Calculated properties

At the DFT (r2SCAN) level, Zn substituting for Pt (site 3 of 4) in Nb2Pt9Al [P4/mmm] (1 in 18) shows a unit-cell parameter a of 3.955 Å, a unit-cell parameter c of 11.78 Å, a mean dopant-site bond length (CN = 12) of 2.779 Å and a change in cell volume per atom of -0.271 %.
At the DFT (r2SCAN) level, Ta2Zn3Al3 [Pmmm, no. 47] shows a unit-cell parameter a of 3.925 Å, a b of 3.958 Å and a unit-cell parameter c of 7.762 Å.
According to hybrid DFT (HSE06), ordered AlP0.25As0.75 [Pm, no. 6] has a unit-cell parameter a of 6.518 Å, a b of 3.971 Å and a unit-cell parameter c of 6.874 Å.
According to DFT (r2SCAN), Mg3PdGa2Al3 [P-62m] has a unit-cell parameter a of 6.825 Å, a unit-cell parameter c of 3.939 Å, a volumetric mass density of 4.177 g/cc, a mean distance to the closest neighbouring atom of 2.645 Å and a minimum atomic pair distance r_min of 2.585 Å.
At the DFT (r2SCAN) level, Co substituting for In in chalcopyrite CuInSe2 (on 1 of 10 sublattice sites) shows a unit-cell parameter a of 5.768 Å, a unit-cell parameter c of 11.60 Å, a mean dopant-site bond length (CN = 4) of 2.413 Å and a change in cell volume per atom of -1.785 %.
At the DFT (PBEsol) level, SrNiSn2 [P21/m, no. 11] shows a unit-cell parameter a of 4.560 Å, a b of 4.510 Å, a unit-cell parameter c of 9.502 Å, a volumetric mass density of 6.717 g/cc, a mean distance to the closest neighbouring atom of 2.739 Å and a mean Sn–neighbor distance (3 nearest neighbors) of 2.658 Å.
At the DFT (r2SCAN) level, Lu substituting for Y in hexagonal Y3Ge5 [P-62c, no. 190] (on 1 of 12 sublattice sites) shows a unit-cell parameter a of 6.894 Å, a unit-cell parameter c of 8.312 Å, a mean dopant-site bond length (CN = 10) of 3.086 Å and a change in cell volume per atom of -0.499 %.
At the DFT (r2SCAN) level, Mg2La2Bi2O [I4/mmm, no. 139] shows a unit-cell parameter a of 4.574 Å, a unit-cell parameter c of 16.41 Å, a volumetric mass density of 7.357 g/cc, a mean distance to the closest neighbouring atom of 2.635 Å and a mean Bi–neighbor distance (9 nearest neighbors) of 3.222 Å.
At the DFT (r2SCAN) level, η-AuSn4 [Ccce, no. 68] shows a unit-cell parameter a of 6.588 Å, a b of 11.91 Å, a unit-cell parameter c of 6.487 Å, a volumetric mass density of 8.764 g/cc, a mean distance to the closest neighbouring atom of 2.893 Å and a minimum atomic pair distance r_min of 2.893 Å. Experiment gives it a = 6.516 Å (298 K, Bond X-ray diffractometry, on the paper's own axes). Experiment gives AuSn4 (η, PtSn4 type, Aea2) a density of 9.2 g/cm³.
According to DFT (r2SCAN), Hf3MnN [Cmcm, no. 63] has a unit-cell parameter a of 3.260 Å, a b of 11.20 Å, a unit-cell parameter c of 8.497 Å, a volumetric mass density of 12.94 g/cc, a mean distance to the closest neighbouring atom of 2.325 Å and a minimum atomic pair distance r_min of 2.230 Å.
At the DFT (r2SCAN) level, Ca2RhIn3 [P63/mmc, no. 194] shows a unit-cell parameter a of 5.938 Å, a unit-cell parameter c of 9.155 Å, a volumetric mass density of 6.266 g/cc, a mean distance to the closest neighbouring atom of 2.988 Å and a minimum atomic pair distance r_min of 2.840 Å.
According to DFT (PBEsol), Pu2Rh2In [P4/mbm, no. 127] has a unit-cell parameter a of 7.417 Å, a unit-cell parameter c of 3.666 Å, a volumetric mass density of 13.32 g/cc, a mean distance to the closest neighbouring atom of 2.781 Å and a minimum atomic pair distance r_min of 2.759 Å.